First-principles data

Formula	Space group	System	Method	Remark	Result	experimental value
CsCl-type RuSi	Pm-3m, No. 221	(110)-oriented surface, 8.2 Å thin film	MACE-MPA-0 (machine-learned potential)	-	surface formation energy 1.73 J m⁻²	-
Hg2ZnTeS2	Cm, No. 8	neutral Hg(Te), 30-atom cell, chemical potentials of the pure elements	LDA	doubtful: it includes the strain energy of another functional's geometry	defect formation energy 2.09 eV	-
t-HfO2	-	-	HSE06	-	calculated maximum gap around the Fermi energy 6.328 eV; calculated energy separation between the highest filled and lowest empty states 6.328 eV	HfO2 (phase not stated): band gap = 5.8 eV
intermetallic Ru3Pt	Imm2, No. 44	-	LDA	doubtful: it includes the strain energy of another functional's geometry	mixing enthalpy (reference states: Ru and Pt, both in space group P63/mmc) 37.35 meV per atom	-
zirconium oxide ZrO2	Pnma, No. 62	N(O) (3-fold site), 12.5% N doping	HSE06@PBE	-	calculated maximum gap around the Fermi energy 2.950 eV; calculated energy separation between the highest filled and lowest empty states 1.775 eV; total spin moment ms of the cell 1 μB; highest spin moment of any atom 0.263 μB	ZrO2 (phase not stated): band gap = 5.8 eV (gate oxide)
potassium yttrium fluoride KYF4	-	(11-20)-oriented film, ~8 Å thick, indexed on the ordered crystal's axes, outermost K replaced by Na	HSE06@PBE	-	calculated energy gap 8.53 eV	-
SiO2	Cm, No. 8	-	PBE	-	lattice parameter a 10.47 Å; lattice parameter b 15.25 Å; c-axis lattice parameter 9.028 Å	a = 10.33, b = 15.01, c = 8.86 Å (298 K, laboratory powder XRD, on the paper's own axes)
cadmium bismuth oxide CdBi2O6	Pmn2_1, No. 31	-	MACE-MPA-0+D3(BJ) (machine-learned potential)	-	formation energy per atom -1.02 eV per atom	-
Ge2Si3C3Sn2	P3m1, No. 156	P(C) (site 1 of 3), 1 in every 9 substituted	r2SCAN	doubtful: it includes the strain energy of another functional's geometry	substitution energy E_sub 0.05 eV	-
Hg2Al3InSe8	C2	-	PBEsol	-	mean bond length at the In site for 4-fold coordination 2.600 Å; mean bond length at the Al site for 4-fold coordination 2.413 Å	-
BeGeAs2	P3m1, No. 156	-	rSCAN	-	electronic DOS in a window of about ±0.2 eV centered on the Fermi energy 0.034 states/eV per atom	-
intermetallic FeIr3	Pm-3m, No. 221	(111)-oriented surface, 6.5 Å thin film	revPBE	doubtful	calculated energy gap 0.00 eV	-